Calculated properties

formula & symmetry & system & experimental value & method & remark & result \\
\hline
Co & Fm-3m & - & saturation moment per atom = 1.7 μB (fcc, approximate value) & RPBE & - & net magnetization 1.64 Bohr magnetons per atom \\
Y$_{3}$ScCu$_{4}$ & No. 229 & (111) in-plane biaxial strain of +0.5% & - & SevenNet-0 (machine-learned potential) & - & V/N 20.2 Å3/atom \\
CaCl$_{2}$ (calcium chloride) & No. 225 & - & CaCl2 (Pnnm): band gap = 10.5 eV (single crystal, XPS and quantum yield) & r²SCAN+rVV10 & - & calculated energy band gap 5.28 eV \\
Au$_{3}$Ag$_{2}$In$_{2}$Bi$_{3}$ & No. 12 & +1.5% shear, axes [100] and [010] & - & DFT (PBEsol) & - & calculated energy band gap 0.00 eV \\
AgNaO & P4/mmm & - & - & DFT (PBE) & - & compression modulus 52 GPa \\
GaSc2N3 & P3m1 & - & - & DFT (PBEsol) & - & ε$_{s}$ 12.6 \\
Ga$_{2}$Al$_{4}$As$_{3}$Sb$_{3}$ & No. 8 & +6.75% shear, axes [100] and [010] & - & DFT-LDA & - & strain energy E$_{s}$ 16.52 meV/atom; shearing stress (τ) 3.116 GPa \\
cotunnite (PbCl2) & Pnma & +3% biaxial strain in the (001) plane & - & PET-OMat-S (machine-learned potential) & - & strain energy E$_{s}$ 5.980 meV/atom; avg. in-plane stress (+ = tension) 1.062 GPa \\
PbSnSTe & No. 38 & - & - & rev-vdW-DF2 & - & V/N 29.4 Å3/atom \\
In5P2As2Sb & Imm2 & +3% biaxial strain in the (001) plane & - & GFN1-xTB (tight binding) & - & strain energy E$_{s}$ 7.575 meV/atom; avg. in-plane stress (+ = tension) 1.400 GPa \\
cesium silver indium chloride double perovskite & - & - & - & DFT (PBEsol) & doubtful & directional harmonic mean hole mass ⟨1/m$_{h}$*⟩⁻¹ 0.618 mₑ \\
delta-tungsten mononitride & No. 187 & (0001) in-plane biaxial strain of +3% & - & DFT (PBE) & doubtful: the k-mesh, or the interpolation on it, may be too coarse & density of states N(E) averaged over approximately E$_{F}$ ± 0.2 eV 0.526 states/eV per atom \\
NaLaZr$_{2}$O$_{6}$ & No. 123 & - & - & r2SCAN meta-GGA & doubtful & effective mass of electrons 0.62 mₑ \\
TaSnS2Se2 & - & sheet, -1.6% biaxial strain in its plane & - & SevenNet-l3i5 (machine-learned potential) & - & strain energy E$_{s}$ 3.754 meV/atom; avg. in-plane σ$_{2D}$ (tension > 0) -0.987 N/m \\
Sr$_{2}$TiMnO$_{6}$ & No. 123 & P4/mmm ordered phase, 33% dissimilar pairs & - & DFT (PBE) & doubtful: it includes the strain energy of another functional's geometry & ΔE relative to the Fm-3m configuration 24.55 meV/atom \\
TaZrCN & No. 156 & [1-100] axis strained uniaxially by +1.2% & - & LDA+SOC & - & density of states N(E) averaged over approximately E$_{F}$ ± 0.2 eV 0.698 states/eV per atom; mean Fermi speed 2.975 10⁵ m/s \\
ZrTi3TaN5 & I4mm & - & - & HSE06 hybrid DFT & - & calculated energy band gap 0.00 eV \\
W3MoS8 & P-6m2 & -3% biaxial strain in the (0001) plane & - & GFN1-xTB (tight binding) & - & strain energy E$_{s}$ 23.13 meV/atom; avg. in-plane stress (+ = tension) -7.607 GPa \\
C14 TiZn$_{2}$ & - & - & volume = 15.19 Å³/atom (diffraction) & PET-OMAD-S (machine-learned potential) & - & V/N 14.3 Å3/atom \\
VPt3Se8 & P-3m1 & +2% uniaxial strain along [1-100], other dimensions held & - & PBE+D3(BJ) & - & net magnetization 0.14 Bohr magnetons per atom \\
Hf$_{2}$S$_{3}$Se & - & nanosheet, uniaxial strain ε$_{yy}$ = +1.5%, y in-plane and ⊥ shortest lattice vector & - & HSE06@PBE & - & IP 6.52 eV \\
InGa2P2As & Imm2 & -1.2% uniaxial strain along [100] & - & DFT (PBEsol) & - & calculated direct gap E$_{g}$,dir 0.634 eV \\
CdZnS$_{2}$ & No. 156 & [0001] axis strained uniaxially by -2.4% & - & DFT (PBEsol) & - & strain energy E$_{s}$ 3.943 meV/atom; uniaxial stress (tension positive) -2.273 GPa \\
CuMnSb & I-4m2 & +1% uniaxial strain along [001] & - & DFT (PBEsol) & - & net magnetization 0.00 Bohr magnetons per atom \\